{"compound": "Ba-Mg-In compound BaMgIn3", "space_group": "I4mm", "method": "DFT (PBEsol)", "out-of-plane (c-axis) ρλ product [10⁻¹⁶ Ω m²]": 36.08, "Hill-averaged Poisson ratio": 0.284, "longitudinal acoustic velocity (polycrystalline average) [km/s]": 3.275, "isotropic aggregate VS [km/s]": 1.798, "Debye temperature derived from elastic moduli [K]": 195.1}
{"compound": "Ti-In-Ga compound Ti2InGa", "space_group": "P4/mmm", "method": "hybrid DFT (HSE06)", "ΔEf [eV per atom]": -0.39}
{"compound": "NbLi2AsO6", "space_group": "R-3", "method": "DFT (PBEsol)", "effective mass of electrons [m_0]": 0.77}
{"compound": "LuNbO4 (lutetium niobium oxide)", "space_group": "F-43m", "method": "BEEF-vdW", "G_VRH [GPa]": 10.25, "polycrystalline Young's modulus (Hill) [GPa]": 29.26, "second-order elastic constant C11 [GPa]": 75.71, "second-order elastic constant C12 [GPa]": 62.04, "second-order elastic constant C44 [GPa]": 13.46}
{"compound": "SrMgRh2Ge2 (strontium magnesium rhodium germanide)", "space_group": "P-3m1", "method": "DFT (PBEsol)", "second-order elastic constant C33 [GPa]": 116.5, "second-order elastic constant C44 [GPa]": 42.16, "direction-averaged Drude plasma frequency [eV]": 4.517, "ωp (basal plane) [eV]": 5.220, "free-carrier plasma energy in the c direction [eV]": 2.589, "(ρλ)_avg over directions [10⁻¹⁶ Ω m²]": 13.85}
{"compound": "Al3CuNiAuY3", "space_group": "P-6", "method": "PET-OMat-S (machine-learned potential)", "G_VRH [GPa]": 27.92, "polycrystalline Young's modulus (Hill) [GPa]": 75.54, "second-order elastic constant C11 [GPa]": 126.9, "second-order elastic constant C12 [GPa]": 49.76, "second-order elastic constant C13 [GPa]": 81.74, "second-order elastic constant C33 [GPa]": 89.93}
{"compound": "wurtzite InP", "system": "-2.4% biaxial strain parallel to (11-20)", "method": "LMBJ", "calculated electronic band gap [eV]": 1.69, "expt.": "InP (P63mc): band gap 1.42 eV (nanostructure, 300 K, photoluminescence)"}
{"compound": "Sc2O3", "space_group": "P63/mmc", "method": "hybrid DFT (HSE06)", "V/N [Å³/atom]": 12.2, "expt.": "Sc2O3 (Ia-3): volume 11.96 Å³/atom (diffraction)"}
{"compound": "CdRb2F2Cl2", "space_group": "I4/mmm", "method": "hybrid DFT (HSE06)", "V/N [Å³/atom]": 24.4}
{"compound": "ZrN", "space_group": "P-62m", "method": "TPSS", "remark": "doubtful: it includes the strain energy of another functional's geometry", "ΔEf [eV per atom]": -1.52, "expt.": "ZrN (Fm-3m): formation enthalpy -365.3 kJ/mol (298 K, NIST-JANAF thermochemical tables)"}
{"compound": "Sr5Se4Te", "space_group": "Immm", "system": "+1.2% uniaxial strain along [001]", "method": "DFT (r2SCAN)", "V/N [Å³/atom]": 32.4}
{"compound": "Heusler Fe2MnSi", "system": "+0.75% axial strain in the [001] direction", "method": "AM05", "calculated electronic band gap [eV]": 0.00}
{"compound": "TiFeMo", "space_group": "Imma", "method": "PET-OMat-S (machine-learned potential)", "G_VRH [GPa]": 58.15, "polycrystalline Young's modulus (Hill) [GPa]": 157.6, "Hill-averaged Poisson ratio": 0.355, "longitudinal acoustic velocity (polycrystalline average) [km/s]": 5.859, "isotropic aggregate VS [km/s]": 2.774, "Debye temperature derived from elastic moduli [K]": 380.0}
{"compound": "BaIrSiO6", "space_group": "P312", "method": "MN15-L", "total magnetic moment per atom [Bohr magnetons per atom]": 0.33}
{"compound": "Mg2SSe", "space_group": "R-3m", "method": "GW (G0W0@PBE)", "calculated Eg (direct) [eV]": 4.072}
{"compound": "InSc4N2S", "space_group": "P-6m2", "method": "HISS", "calculated electronic band gap [eV]": 0.00}
{"compound": "SnMg2GeP4", "space_group": "I-4", "method": "DFT (r2SCAN)", "calculated electronic band gap [eV]": 1.88}
{"compound": "CsCdP (cesium cadmium phosphide)", "space_group": "P-6m2", "method": "DFT (PBEsol)", "bulk modulus [GPa]": 32}
{"compound": "RbBaAgVSe4", "space_group": "I-4", "method": "DFT (PBEsol)", "V/N [Å³/atom]": 28.8}
{"compound": "W3Cu2", "space_group": "I4/mmm", "method": "DFT (PBEsol)", "calculated electronic band gap [eV]": 0.00}
{"compound": "Sc2GaAl2N5 (scandium gallium aluminum nitride)", "space_group": "I-4m2", "method": "PET-OMAD-S+D3(BJ) (machine-learned potential)", "ΔEf [eV per atom]": -1.40}
{"compound": "RbBrF2", "space_group": "R-3m", "system": "-0.75% biaxial strain parallel to (0001)", "method": "DFT (r2SCAN)", "strain perpendicular to the (0001) plane [%]": 1.043}
{"compound": "WNbGeC3", "space_group": "P3m1", "method": "DFT (PBEsol)", "bulk modulus [GPa]": 211}
{"compound": "MgCdZn3Te5 (magnesium cadmium zinc telluride)", "space_group": "R3m", "method": "DFT (PBEsol)", "ΔEf [eV per atom]": -0.46}
{"compound": "RbHgAuS2 (rubidium mercury gold sulfide)", "space_group": "Cmme", "method": "DFT (r2SCAN)", "calculated electronic band gap [eV]": 1.68}
{"compound": "CsKNa2Se2 (cesium potassium sodium selenide)", "space_group": "P4mm", "system": "lattice fixed to that of CsKNa2S2", "method": "DFT (r2SCAN)", "calculated electronic band gap [eV]": 2.87}
{"compound": "CrB-type VB", "space_group": "Cmcm", "system": "uniaxial [010] strain of -2.4%, laterally clamped", "method": "hybrid DFT (HSE06)", "DOS near EF (about ±0.2 eV) [states/eV per atom]": 0.199, "average Fermi velocity [10⁵ m/s]": 4.744, "strain energy [meV atom⁻¹]": 12.29, "stress along the uniaxial loading direction (positive for tension) [GPa]": -19.28}
{"compound": "LaNiSi2 (lanthanum nickel silicide)", "space_group": "R-3m", "method": "DFT (r2SCAN)", "ρ [g/cc]": 5.779, "average nearest-neighbor distance [angstrom]": 2.536, "a-axis length [angstrom]": 3.920, "unit cell dimension c [angstrom]": 16.44, "average distance from the La site to its 20 nearest neighbors [angstrom]": 3.506}
{"compound": "Ba-La-Fe compound BaLa2Fe", "space_group": "R3m", "method": "BEEF-vdW", "ΔEf [eV per atom]": 0.16}
{"compound": "KLi2P (potassium lithium phosphide)", "space_group": "R-3m", "method": "PET-OMAD-S+D3(BJ) (machine-learned potential)", "V/N [Å³/atom]": 20.0}
{"compound": "GeSi4C4Sn", "space_group": "I-4", "method": "vdW-DF2", "bulk modulus [GPa]": 130}
{"compound": "NaBiOTe", "space_group": "P4/nmm", "method": "MVS", "reciprocal of the direction-averaged inverse hole effective mass [m_0]": 0.591}